crystal	symmetry	case	method	remark	maximum zone-center phonon frequency (no LO-TO splitting) [cm⁻¹]	observed
chalcopyrite magnesium silicon arsenide	-	-	DFT-PBEsol	without LO-TO splitting	389	-
Al4P2AsSb	Amm2	-	PET-OMat-S (machine-learned potential)	without LO-TO splitting	400	-
SiGe	P3m1	+2% uniaxial strain along [0001]	DFT-PBEsol	without LO-TO splitting	472	Si0.5Ge0.5 (diamond-type random alloy, Fd-3m): highest zone-centre phonon 490 cm⁻¹ (film, 300 K, Raman scattering)
CoBi2SnO6	R3	-	SevenNet-0 (machine-learned potential)	without LO-TO splitting	594	-
In3Ga3N4As2	P3m1	-	PET-MAD-S 1.6 (machine-learned potential)	without LO-TO splitting	576	-
SrPb2TeO6	Fm-3m	-	DFT-PBE	without LO-TO splitting	748	-
HfTi2V3N6	C2/m	-	PET-OMAD-S (machine-learned potential)	without LO-TO splitting	644	-
L10 AuAg	P4/mmm	-1.5% uniaxial strain along [100]	PBE+D3(BJ)	without LO-TO splitting	170	-
Nb4VN5	I4/mmm	-	MACE-MPA-0 (machine-learned potential)	without LO-TO splitting	498	-
CdGe4S5	I4/mmm	-	PET-OMat-S (machine-learned potential)	without LO-TO splitting	227	-
TiNiCuAl	P4mm	-	EAM (force field)	doubtful: it relaxed to a cell whose proportions differ from the given one's by over 8%; without LO-TO splitting	286	-
CoPt2Ni	P3m1	-	EAM (force field)	without LO-TO splitting	295	-
CsKClI	R3m	+1.12% shear strain between [1-100] and [0001]	DFT-PBE	without LO-TO splitting	111	-
HfZr2Ti2N5	R-3m	-	SevenNet-l3i5 (machine-learned potential)	without LO-TO splitting	553	-
W2ReO9	Cmmm	-	PET-OMAD-S (machine-learned potential)	without LO-TO splitting	930	-
PbHgSeTe	P63mc	+2.4% biaxial strain in the (0001) plane	PBE+D3(BJ)	without LO-TO splitting	154	-
B5P3N2	R3m	-	PET-OMAD-S (machine-learned potential)	without LO-TO splitting	993	-
Zn4S3Se	P3m1	at 3 GPa	CHGNet 0.3.0 (machine-learned potential)	without LO-TO splitting	299	-
SnGeSe2	R-3m	+2.4% uniaxial strain along [11-20]	DFT-PBEsol	without LO-TO splitting	154	-
PbBi2Te4	I-4m2	-	GFN1-xTB (tight binding)	without LO-TO splitting	156	-
LuF3	P-3m1	-3.6% uniaxial strain along [0001]	SevenNet-0 (machine-learned potential)	without LO-TO splitting	520	unstrained LuF3 (Pnma): highest zone-centre phonon 528 cm⁻¹ (295 K, polarized Raman)
GaAl2N3	P3m1	-	DFT-PBEsol	without LO-TO splitting	772	-
Zr2SiGe	Immm	-	PET-OMAD-S (machine-learned potential)	without LO-TO splitting	328	-
lutetium chromite	Pnma	at 9 GPa	DFT-PBEsol	not the ground state; without LO-TO splitting	689	-